Experimentally, unstrained Se (P3221) has a highest zone-centre phonon of 237 cm⁻¹ (Raman-active A1 mode). According to vdW-DF2, t-Se (-0.75% (101̄0) biaxial strain) (remark: without LO-TO splitting) has a top optical phonon of 199 cm-1. At the r2SCAN+D3(BJ) level, BrCl₅Hg₄I₂ [Fmm2] shows a highest zone-centre vibration of the computed cell of 257.0 cm⁻¹. At the SevenNet-l3i5 (machine-learned potential) level, SrAgZnSi2 [I-4m2] shows an elastic constant C44 of 29.90 GPa, a Poisson's ratio (Hill average) of 0.326, a longitudinal speed of sound in a polycrystal of 4.330 km/s, a transverse speed of sound in a polycrystal of 2.199 km/s and an elastic Debye temperature of 271.0 K. According to DFT-PBEsol, CsRb2BiF6 [R3] has a volume of 23.4 Å³/atom. At the DFT (LDA) level, Pd3Ag [R-3m] shows a density of states within about 0.4 eV of the Fermi level of 1.015 states/eV per atom. At the DFT-PBEsol level, ScZn₆Zr₂ [P6/mmm] (remark: without LO-TO splitting) shows a top optical phonon of 241 cm-1. As measured, PtSn (P63/mmc) has a volume of 19.91 Å³/atom (diffraction). At the LAK level, niggliite (PtSn) shows a volume of 21.1 Å³/atom. According to DFT-r2SCAN, FHLa₂SSe [P6̄m2] (superlattice with 2/2 periodicity) has a mean electron mass of 0.46 m_e. According to DFT-r2SCAN, PbBi2HfO6 [R3] has a static permittivity of 44.9. According to DFT (LDA), CaTi2Ir2 [I4/mmm] (at 5 GPa) has a density of states within about 0.2 eV of the Fermi level of 0.816 states/eV per atom. At the DFT-PBEsol level, CoGe₂Hf [P4/nmm] (+1.5% (110) biaxial strain) shows a volume of 15.7 Å³/atom. At the r2SCAN+SOC level, In5GaP5As [P3m1] (+1% biaxial strain in the (11-20) plane) shows a volume of 25.6 Å³/atom.